Computed values

According to r²SCAN, cubic ZnZrF6 has an a of 8.054 Å.

According to rev-vdW-DF2, α-TiCl3 has an a of 5.950 Å, a cell parameter along the c axis of 17.43 Å, a ρ of 2.874 g/cm3, an average nearest-neighbor distance of 2.412 Å and an average interlayer spacing of 5.811 Å. Experimentally, TiCl3 (R-3) has a = 6.12, c = 17.5 Å (α, 298 K) and a density of 2.66 g/cm³ (α, 293 K, pycnometry).

According to PBE, Si2CGe (No. 156) has an a of 3.482 Å and a cell parameter along the c axis of 11.82 Å.

At the PBEsol level, Zn substituting for Cd in CdPbSSe (R3m) (1 in 7) shows an a of 4.048 Å, a cell parameter along the c axis of 19.85 Å, a ⟨d⟩ from the doped site to its 6 NNs of 2.653 Å and a relative change in volume per atom of -1.253 %.

According to PBEsol, CoAl2O4 spinel has an a of 8.084 Å. In the lab, it shows a = 8.105 Å (spinel).

At the PBEsol level, Hf2Ti2CN3 (No. 166) shows an a of 3.107 Å and a cell parameter along the c axis of 30.24 Å.

According to PBEsol, MoSi2-type FeAl2 has an a of 2.971 Å, a cell parameter along the c axis of 8.476 Å, a ρ of 4.875 g/cm3, an average nearest-neighbor distance of 2.467 Å and a minimum atomic pair distance r_min of 2.467 Å. Measurements on it find a = 3.031, c = 8.496 Å (powder XRD).

According to LDA, ilmenite LiNbO3 has an a of 5.148 Å, a cell parameter along the c axis of 13.86 Å, a ρ of 4.630 g/cm3, an average nearest-neighbor distance of 1.924 Å and a minimum atomic pair distance r_min of 1.881 Å. In experiments on LiNbO3 (R-3), a = 5.212, c = 14.356 Å (powder, Powder X-ray Rietveld refinement). In experiments on LiNbO3 (R3c), the density is 4700 kg/m³ (single crystal, trigonal 3m).

According to PBE+D3(BJ), a Zr_Bi center (next to 6 Se) in ordered BiSbSe1.5Te1.5 (No. 8) (1 of 6 replaced) has an a of 7.264 Å, a cell length b of 4.193 Å, a cell parameter along the c axis of 19.58 Å, a ⟨d⟩ from the doped site to its 6 NNs of 2.744 Å and a relative change in volume per atom of -0.763 %.

At the PBEsol level, a Pb_Cr center in WCr2P3 (No. 187) (1 of 8 replaced) shows an a of 3.191 Å, a cell parameter along the c axis of 9.261 Å, a ⟨d⟩ from the doped site to its 6 NNs of 2.593 Å and a relative change in volume per atom of 7.083 %.

At the PBEsol level, a 2D form of MoSSe shows an a of 3.203 Å, an average nearest-neighbor distance of 2.435 Å, a vertical distance between the top and bottom atoms of 3.225 Å and a mean bond length at the Mo site for 6-fold coordination of 2.454 Å.

At the r²SCAN level, a P_Si center in ordered Ge0.8Si0.2 (No. 119) (1 of 6 replaced) shows an a of 3.985 Å, a cell parameter along the c axis of 28.02 Å, a ⟨d⟩ from the doped site to its 4 NNs of 2.428 Å and a relative change in volume per atom of 0.204 %.